TiW in Cmmm by r2SCAN meta-GGA -> average DOS within approximately ±0.2 eV of the Fermi level 1.312 states/eV per atom, mean magnitude of the group velocity on the Fermi surface 4.154 10⁵ m/s
KScHf2O6 in Amm2 by GGA-PBEsol -> cell volume per atom 13.5 Å3/atom
LiV2O4 in P21/m, uniaxially strained by -4.5% along [001] by GGA-PBE -> average DOS within approximately ±0.4 eV of the Fermi level 0.515 states/eV per atom, spin polarization ratio near the Fermi energy 92.86 %, largest atomic spin magnetic moment 1.122 Bohr magnetons
ReSTe in R3m by PBE+D3(BJ) -> average DOS within approximately ±0.2 eV of the Fermi level 0.809 states/eV per atom, mean magnitude of the group velocity on the Fermi surface 2.924 10⁵ m/s
Cs3IBr2 in P-6m2 by GW (G0W0 from PBE) -> calculated minimum direct energy gap 5.980 eV
GaAlN2 in Ima2 by GGA-PBEsol -> density ρ 4.742 g/cm3, nearest-neighbor distance averaged over all atoms 1.905 angstrom, a-axis length 6.273 angstrom, lattice parameter b 6.272 angstrom, cell parameter along the c axis 8.881 angstrom
matlockite (PbFCl) in P4/nmm, -4.5% uniaxial strain along [001], other dimensions held by HSE06@PBE -> calculated energy band gap 4.47 eV [measured: unstrained PbFCl (P4/nmm): band gap 5.2 eV (single crystal, reflection spectroscopy)]
TiMoS3Se in P3m1, biaxial ε_∥ = +0.75%, (0001) plane by rev-vdW-DF2 -> average DOS within approximately ±0.4 eV of the Fermi level 0.289 states/eV per atom, strain energy E_s 1.287 meV per atom, average in-plane stress (tensile positive) 1.619 GPa
Li2BiF5 in I4/m by DFT-LDA (remark: doubtful: the cell may not be fully relaxed; without LO-TO splitting) -> highest optical phonon frequency at Γ 743 1/cm
NiO in Fm-3m by rVV10 (remark: not the ground state) -> enthalpy of formation -0.70 eV/atom [measured: formation enthalpy -57.5 kcal/mol (298 K)]
Zr2NTe in P4/mmm by optB86b-vdW -> cell volume per atom 19.2 Å3/atom
SnSi7 in P-43m, +1% biaxial strain parallel to (001), zero out-of-plane strain by GW (G0W0 from PBEsol) -> calculated energy band gap 0.58 eV
tetragonal CsO2 in I4/mmm by DFT-LDA -> average DOS within approximately ±0.2 eV of the Fermi level 2.085 states/eV per atom, mean magnitude of the group velocity on the Fermi surface 1.086 10⁵ m/s
NaSn3 in Pm-3m, uniaxially strained by -1.2% along [001] by MACE-MPA-0 (machine-learned potential) (remark: without LO-TO splitting) -> highest optical phonon frequency at Γ 153 1/cm
rhombohedral Al4C3, biaxial ε_∥ = -0.8%, (0001) plane by GGA-PBE -> strain component in the direction normal to (0001) 0.238 %
thiospinel NiCo2S4, biaxial ε_∥ = -1.2%, (110) plane by PET-OMat-S (machine-learned potential) -> cell volume per atom 14.4 Å3/atom
ScIn2AlO6 in R3 by SevenNet-l3i5 (machine-learned potential) -> lowest q = 0 optical phonon frequency ν_opt (minus sign if imaginary) 152.8 1/cm
AlGaCuS4, two-dimensional (2D) nanosheet by GGA-PBE (remark: doubtful) -> vacuum work function 6.59 eV
C in Ia-3 by GGA-PBEsol (remark: without LO-TO splitting) -> highest optical phonon frequency at Γ 1329 1/cm [measured: C (diamond, Fd-3m): highest zone-centre phonon 1332 cm⁻¹ (single crystal, Raman)]
VBr3, two-dimensional (2D) nanosheet, biaxial strain ε_∥ = +0.5% by GGA-PBEsol -> net spin moment 0.50 Bohr magnetons per atom
Na5H7Se4O18 in P-1, biaxial ε_∥ = +2.4%, (010) plane by r2SCAN meta-GGA -> distance from Na to its farthest first-shell neighbor 2.919 angstrom, strain component in the direction normal to (010) -1.657 %
alpha-Ta2C, biaxial ε_∥ = +2%, (0001) plane by SevenNet-0 (machine-learned potential) -> lowest q = 0 optical phonon frequency ν_opt (minus sign if imaginary) 119.7 1/cm
PX-phase PbTiO3, biaxial ε_∥ = -2.25%, (110) plane by r2SCAN meta-GGA (remark: doubtful: it includes the strain energy of another functional's geometry) -> strain energy E_s 2.617 meV per atom
In8P3As5 in Pm, +2% biaxial strain in the (001) plane, other dimensions held by PET-OMat-S+D3(BJ) (machine-learned potential) -> strain energy E_s 9.095 meV per atom, average in-plane stress (tensile positive) 2.533 GPa
EuCd2Ag3 in Cmmm by GGA-PBEsol -> net spin moment 1.18 Bohr magnetons per atom
SnGeSi6 in P-42m by GGA-PBEsol -> calculated energy band gap 0.00 eV
Ca2LaVO6 in P21/c by PBE+U -> calculated E_g sampled on the k-grid (possibly larger than the full-zone gap, set to 0 when less than 0.1 eV) 1.82 eV
half-Heusler YPtBi, uniaxially strained by +1.6% along [001] by r2SCAN meta-GGA -> calculated energy band gap 0.00 eV
Zn4SSe3 in Pm by PBE+D3(BJ) -> calculated energy band gap 1.38 eV
LaSb2As3 in P-6m2, +1.5% biaxial strain in the (10-10) plane by r2SCAN meta-GGA (remark: doubtful) -> average DOS within approximately ±0.2 eV of the Fermi level 0.287 states/eV per atom
CaSrMn2O6 in P4/mmm by DFT-LDA (remark: not the ground state; doubtful) -> average DOS within approximately ±0.2 eV of the Fermi level 0.399 states/eV per atom, spin polarization ratio near the Fermi energy 72.64 %
WMn3Co4P4 in Pm, +2.25% biaxial strain in the (100) plane by GGA-PBEsol -> average DOS within approximately ±0.4 eV of the Fermi level 0.635 states/eV per atom, spin polarization ratio near the Fermi energy -12.81 %, largest atomic spin magnetic moment 2.849 Bohr magnetons